Simulation summary

Sc₄CNO₂ (I4/mmm) | r2SCAN+rVV10 (remark: doubtful: it includes the strain energy of another functional's geometry) | energy of formation: -2.6 eV/atom
CoTe2 (P-3m1) | r2SCAN meta-GGA | volume: 23 Å³/atom; vs experimental value: CoTe2 (Pnnm): volume = 21.60 Å³/atom (diffraction)
Mg₂Cd₂ZnTe₅ (I-4m2) | GGA-PBEsol | bulk modulus: 41 GPa
CdHg₂ZnTe₄ (Amm2) | rSCAN (remark: doubtful: it includes the strain energy of another functional's geometry) | energy of mixing from Cd3ZnTe4 and Hg3ZnTe4 in the Amm2 structure: 0.528 meV/atom
BaYNO (P4/mmm) | GGA-PBEsol | volume: 18 Å³/atom
AlB₂N₃ (I-4m2), at 12 GPa | r2SCAN meta-GGA | volume: 7 Å³/atom
LiAg₃TiSe₄ (P-43m) | r2SCAN meta-GGA | hole mass (harmonic mean over directions): 0.600 m_e
Pt2NiPdSi2 (P-4m2) | HSE06 hybrid DFT | computed band gap: 0.0 eV